DFT results

r²SCAN0 gives filled beta-cristobalite-type CsTaN2 in Fd-3m, #227 a calculated bandgap of 4.04 eV. When it is measured, the band gap is 2.2 eV (powder, diffuse reflectance).
DFT-PBEsol gives In2GeS5 in P1 a calculated bandgap of 1.53 eV.
HISS predicts that Sc4SnSe3 in Cmmm has a calculated bandgap of 0.00 eV.
HISS predicts that beta-O in R-3m, #166 has a calculated bandgap of 5.41 eV.